orthorhombic BiSbO2Te2 (Cmmm, orthorhombic), at 4.5 GPa | PBE | volume 23.1 Å³/atom
orthorhombic Y3Ag2AuMg3 (Amm2, orthorhombic) | WC | density of states within about 0.2 eV of the Fermi level 0.961 states/eV per atom
tetragonal HfWO4 (P4/mmm, tetragonal), -1.5% uniaxial strain along [001] | PBE | density of states within about 0.2 eV of the Fermi level 0.614 states/eV per atom
trigonal Sc2Ge2Te5 (P-3m1, trigonal) | rev-vdW-DF2 | lattice constant a 4.169 Å | lattice constant c 17.07 Å | density 5.643 g/cm³ | mean distance to the nearest neighbour 2.916 Å
trigonal ZnHgS2 (P3m1, trigonal), on the lattice of CdHgS2 | HSE06@PBE | theoretical smallest direct gap 1.009 eV
monoclinic BiGaS3 (P21/m, monoclinic) | PET-OMat-S (machine-learned potential) | lowest optical phonon at the zone centre (negative if imaginary) 32.56 cm⁻¹
NbMoO4, two-dimensional crystal, +3.6% biaxial strain in its plane | PBEsol | energy relative to the unstrained cell 55.50 meV/atom | mean in-plane stress, positive in tension 9.792 N/m
trigonal MgZnO2 (P3m1, trigonal), P3m1 order with 17% unlike pairs | PBE+D3 (remark: doubtful: it includes the strain energy of another functional's geometry) | formation energy -2.19 eV/atom
monoclinic tungsten diphosphide, -1% biaxial strain in the (001) plane | PBE | volume 14.7 Å³/atom; vs measured: unstrained WP2 (C2/m): volume 14.60 Å³/atom (diffraction)
trigonal lanthanum lutetium oxide (P3m1, trigonal), -2.4% biaxial strain in the (0001) plane | PBE | theoretical smallest direct gap 4.370 eV; vs measured: unstrained LaLuO3 (perovskite, Pnma): optical gap 5.6 eV
trigonal SnGeSi2O8 (P3, trigonal) | rigid-ion Morse (force field) | volume 19.1 Å³/atom
cuprite-type silver(I) oxide, +3.6% shear strain between [001] and [110] | MACE-MPA-0+D3(BJ) (machine-learned potential) | lowest optical phonon at the zone centre (negative if imaginary) 26.56 cm⁻¹
rhombohedral KLaTe2 (R-3m, rhombohedral) | MACE-MPA-0 (machine-learned potential) | volume 40.1 Å³/atom; vs measured: volume 38.36 Å³/atom (diffraction)
rhombohedral MgPb (R-3m, rhombohedral) | optB86b-vdW | density of states within about 0.2 eV of the Fermi level 0.316 states/eV per atom | mean Fermi velocity 11.62 10⁵ m/s
hexagonal Hf4AlN3 (P63/mmc, hexagonal), +1.5% biaxial strain in the (0001) plane | PBE | density of states within about 0.4 eV of the Fermi level 0.249 states/eV per atom | energy relative to the unstrained cell 7.022 meV/atom | mean in-plane stress, positive in tension 5.593 GPa
Si2SnGe (P31m), -1% biaxial strain in the (0001) plane | SevenNet-0 (machine-learned potential) | energy relative to the unstrained cell 1.588 meV/atom | mean in-plane stress, positive in tension -1.061 GPa
HfVTi2Si4 (Pmm2) | PET-OMat-S (machine-learned potential) | lowest optical phonon at the zone centre (negative if imaginary) 66.43 cm⁻¹
rock-salt strontium sulfide (Fm-3m, cubic) | PBE | volume 27.8 Å³/atom; vs measured: volume 27.26 Å³/atom (diffraction)
rhombohedral Co2PtCu4 (R3m, rhombohedral) | PBEsol | volume 11.9 Å³/atom
trigonal bismuth triiodide (P-31m, trigonal) | rev-vdW-DF2 | volume 44.0 Å³/atom; vs measured: BiI3 (R-3): volume 42.23 Å³/atom (diffraction)
δ-TiH2 (Fm-3m), at 1.5 GPa | MACE-MPA-0 (machine-learned potential) | volume 7.0 Å³/atom; vs measured: TiH2 (Fm-3m) at ambient pressure: volume 7.25 Å³/atom (diffraction)
orthorhombic CSi7 (Pmm2, orthorhombic) | PBE | density 2.474 g/cm³ | mean distance to the nearest neighbour 2.145 Å | lattice constant a 3.650 Å | lattice constant b 7.388 Å | lattice constant c 5.192 Å | mean distance from the C site to its 4 nearest neighbours 2.011 Å
SnGe2Si7 (R3m) | PBE | volume 22.4 Å³/atom
rhombohedral La2BiAlO6 (R-3, rhombohedral) | PBE0 | theoretical band gap 3.68 eV
Al4N3F3 (C2), -2% biaxial strain in the (001) plane | r2SCAN | volume 9.4 Å³/atom
trigonal PtPbCSn (P3m1, trigonal) | r2SCAN | density of states within about 0.2 eV of the Fermi level 0.467 states/eV per atom
ThO2 (Fm-3m), +3.6% shear strain between [001] and [110] | vdW-DF-cx | energy relative to the unstrained cell 4.573 meV/atom | shear stress 2.815 GPa
W3MoS8 (P-6m2) | rev-vdW-DF2 | formation energy -0.99 eV/atom
hexagonal Nb2MoN3 (P-6m2, hexagonal), +3% uniaxial strain along [1-100] | PBEsol | density of states within about 0.4 eV of the Fermi level 0.375 states/eV per atom | energy relative to the unstrained cell 13.36 meV/atom | uniaxial stress, positive in tension 13.82 GPa
hexagonal Ba3SrTa2O9 (P63/mmc, hexagonal) | HSE06@PBE | theoretical band gap 5.68 eV
cubic perovskite STO, +2% uniaxial strain along [001], other dimensions held | PET-OMAD-S (machine-learned potential) | lowest optical phonon at the zone centre (negative if imaginary) -174.3 cm⁻¹
trigonal GaBiO4 (P3121, trigonal), +1.5% biaxial strain in the (0001) plane | PBE | lattice constant a 5.379 Å | lattice constant c 12.45 Å | density 5.473 g/cm³ | mean distance to the nearest neighbour 1.893 Å | shortest distance from Bi to its first shell of neighbours 2.026 Å | longest distance from Bi to its first shell of neighbours 2.039 Å